Calculated properties

Formula & Space group & Case & Functional & Remark & Result & observed \\
\hline
As1 B1 Ga2 N4 & Pm, no. 6 & - & optB88-vdW & doubtful: it includes the strain energy of another functional's geometry & formation enthalpy -0.27 eV per atom & - \\
Mg1 O2 Zn1 & P3m1, no. 156 & +3% (0001) biaxial strain & GLLB-SC & - & calculated Eg 3.80 eV & Mg1 O2 Zn1 (alloy, P63mc): band gap 4.5 eV (film) \\
Mo1 S4 Sn1 & P-6m2, no. 187 & - & rVV10 & - & formation enthalpy -0.50 eV per atom & - \\
inverse perovskite Ca3SnO & - & - & optB86b-vdW & - & atomic volume 22.1 Å3/atom & volume 22.59 Å³/atom (diffraction) \\
rhombohedral potassium niobate & R3m, no. 160 & biaxially strained by +2% in the (0001) plane, cell otherwise fixed & PBE & - & conduction-band effective mass 1.98 m₀ & - \\
In1 N4 Sc2 Y1 & I4/mmm, no. 139 & -2.4% uniaxial strain parallel to [110] & r2SCAN & doubtful & hole conductivity effective mass (directional harmonic mean) 0.522 m₀ & - \\
Ge1 Hf1 O6 Si1 & P2, no. 3 & - & HSE06 & - & calculated Eg 6.22 eV & - \\
Bi1 Ga1 Zr2 & Amm2, no. 38 & - & PW91 & - & calculated Eg 0.00 eV & - \\